MgZn2O3 [Cmc21], Cmc21 chemical order, 33% hetero-pairs
functional: PBEsol
calculated E_gap: 1.33 eV
experiment: MgZn2O3 (alloy, P63mc): band gap = 3.99 eV (film, optical transmission)

Cd3S2Te [C2/m], +1.5% shear deformation between [010] and [100]
functional: LAK
DOS near EF (about ±0.4 eV): 0.082 states/eV per atom